Formula; Space group; System; Method; Remark; Result; experimental value
CsLiO₆Ta₂; Fm3̄m, #225; -; DFT-PBEsol; -; volume 13 Å³/atom; -
AsCu₃S₄; P4̄3m, #215; -; PET-MAD-S 1.6 (machine-learned potential); -; volume 22 Å³/atom; AsCu3S4 (Pmn21): volume 18.27 Å³/atom (diffraction)
In3Al3P4As2; Cm; -0.8% biaxial strain in the (010) plane; DFT-PBEsol; -; "longest distance from P to its first shell of neighbours 2.556 Å; strain normal to the (010) plane 0.609 %"; -
CaCuOS; Pmmm, #47; -; PBE+D3(BJ); -; calculated band gap 0.0 eV; -
NaLuCo2F8; I422; -; DFT (r2SCAN); -; net moment 0.0 μB/atom; -
MoMnB2; I41md; -; LAK; -; net moment 0.7 μB/atom; -
Ge₂Si₃; R3m, #160; +2% biaxial strain in the (0001) plane; DFT (r2SCAN); -; "hole mass (harmonic mean over directions) 0.172 m_e; energy relative to the unstrained cell 10.78 meV/atom; mean in-plane stress, positive in tension 3.982 GPa"; -
Al₄MgO₈Zn; F4̄3m, #216; +2.25% biaxial strain in the (001) plane; PBE0@PBE; -; calculated band gap 6.7 eV; -
AuBiBrSb; P3m1, #156; at 2 GPa; DFT-PBE; -; "lattice constant a 3.978 Å; lattice constant c 24.13 Å; density 9.156 g/cm³; mean distance to the nearest neighbour 2.951 Å; mean distance from the Bi site to its 6 nearest neighbours 3.006 Å"; -
ClPSc₂; Fmmm, #69; at 6 GPa; DFT (LDA); -; volume 17 Å³/atom; -
LiNa₅S₆; Amm2, #38; -1.5% biaxial strain in the (001) plane; DFT (r2SCAN); -; volume 21 Å³/atom; -
SnGeSSe3; P3m1; +2% uniaxial strain along [1-100], other dimensions held; hybrid DFT (HSE06); -; calculated smallest direct gap 1.141 eV; -
AgCl₂Cu; P3m1, #156; -1.2% biaxial strain in the (0001) plane; PBE0; -; calculated smallest direct gap 2.731 eV; -
BKMgO₃; P6₃/mmc, #194; -; DFT (LDA); -; mean electron mass 0.45 m_e; -
AlAs₆Ga₃In₂; Cm, #8; -; HSE06@PBE; -; calculated band gap 0.9 eV; -
hexagonal MoTe₂; -; -1% biaxial strain in the (0001) plane; rev-vdW-DF2; -; calculated band gap 0.7 eV; MoTe2 (P63/mmc): band gap 0.85 eV (ionic gate spectroscopy)
FeNbO₆Pb₂; Pmm2, #25; no spin; RPBE; doubtful: it includes the strain energy of another functional's geometry; energy relative to the ferromagnetic start 1219 meV per Fe atom; -
C₄Ge₂Si₅Sn; P3m1, #156; -; PET-MAD-S 1.6 (machine-learned potential); -; bulk modulus 136 GPa; -
HfMgO₆SnZn; R3, #146; +2.4% uniaxial strain along [0001]; DFT (LDA); -; calculated smallest direct gap 3.155 eV; -
AlAs₄Ga₄P; R3m, #160; -; SevenNet-0+D3(BJ) (machine-learned potential); -; "elastic constant C44 25.73 GPa; Poisson's ratio (Hill average) 0.319; Vickers hardness (empirical estimate) 4.320 GPa; longitudinal speed of sound in a polycrystal 4.759 km/s; transverse speed of sound in a polycrystal 2.456 km/s; elastic Debye temperature 290.9 K"; -
InGaSe2; -; sheet; DFT-PBE; -; mean in-plane Young's modulus of the sheet 53.56 N/m; -
GaAlN2; P3m1; -; DFT (LDA); -; mean electron mass 0.25 m_e; -
TaNbCN; P-6m2; +1% biaxial strain in the (0001) plane; DFT-PBEsol; -; volume 11 Å³/atom; -
Ca₂O₆TaV; P2₁/m, #11; -; PBE+U; -; largest spin moment on one atom 1.840 μB; -